Simulation summary

InAgCu₄ (Cmmm, no. 65); OFR2; energy of formation: 0.04 eV/atom
GeC (germanium carbide) (R3̄m, no. 166), (0001) plane strained biaxially by -1.5%; r2SCAN; calculated smallest direct gap: 2.332 eV
PbTiO₃ (lead titanate) (R3m, no. 160); HSE06; volume: 12.5 Å³/atom; vs observed: PbTiO3 (P4mm): volume 12.63 Å³/atom (diffraction)
Sn₂Cu₄Se₃STe₂ (P1, no. 1); r2SCAN; shear modulus (Hill average): 23.94 GPa; Young's modulus (Hill average): 63.23 GPa; Poisson's ratio (Hill average): 0.321; longitudinal speed of sound in a polycrystal: 3.966 km/s; transverse speed of sound in a polycrystal: 2.037 km/s; elastic Debye temperature: 234.3 K
Ir₂SrO₆ (P3̄1m, no. 162), strained +3.6% in shear between [112̄0] and [11̄00]; PBEsol; density of states within about 0.2 eV of the Fermi level: 0.901 states/eV per atom; spin polarisation near the Fermi level: 0.47 %; largest spin moment on one atom: 0.047 μB; energy relative to the unstrained cell: 1.982 meV/atom; shear stress: 1.285 GPa
Au₃Pt (Pmm2, no. 25); PBEsol; volume: 16.5 Å³/atom
Co₂RuLa (C2/m, no. 12); HSE12; calculated band gap: 0.00 eV
Hg₅CdS₂Se₄ (P1, no. 1), +1% (001) biaxial strain, out-of-plane dimension fixed; Stillinger-Weber (force field) (remark: without LO-TO splitting); top optical phonon: 338 cm-1
Rh₂ScSi₂ (I4/mmm, no. 139); PBEsol (remark: without LO-TO splitting); top optical phonon: 523 cm-1
CuPdCaP₂ (I4̄m2, no. 119); PBEsol; volume: 15.7 Å³/atom
ZrZn₂O₄ (Imma, no. 74); HSE06+BSE; refractive index at 589 nm with excitons: 2.096
Zr₃GeO₈ (Pmmm, no. 47); PBEsol; static permittivity: 35.4
Al₃PAs₂ (I4̄m2, no. 119), +1.6% (110) biaxial strain, out-of-plane dimension fixed; PET-OMat-S+D3(BJ) (machine-learned potential) (remark: without LO-TO splitting); top optical phonon: 420 cm-1
NiCoBaAs₂ (I4̄m2, no. 119), fixed BaCoNiP₂ cell; PBEsol; lowest optical phonon at the zone centre (negative if imaginary): 118.1 cm⁻¹
InCl (indium(I) chloride) (P6₃/mmc, no. 194); PBEsol; lowest optical phonon at the zone centre (negative if imaginary): -62.44 cm⁻¹
InNiAu₂Cu (P3m1, no. 156); LDA; energy of formation: 0.23 eV/atom